DFT results

GGA-PBEsol predicts that tetragonal Ba2OPo (P4/nmm, no. 129) has a calculated minimum vertical band gap of 1.557 eV.
r2SCAN+rVV10 gives MoO3-II (P21/m) (+1.5% shear strain between [100] and [010]) a calculated minimum vertical band gap of 3.135 eV. In the lab, MoO3 (orthorhombic alpha-MoO3, Pnma) shows a smallest direct gap of 3.2 eV (nanostructure, diffuse reflectance spectroscopy).
HSE gives Sn4Pb2S3Te3 (Pm) a calculated minimum vertical band gap of 0.319 eV.
HSE gives cubic Cs2HfF6 (Fm-3m, no. 225) a calculated minimum vertical band gap of 9.566 eV.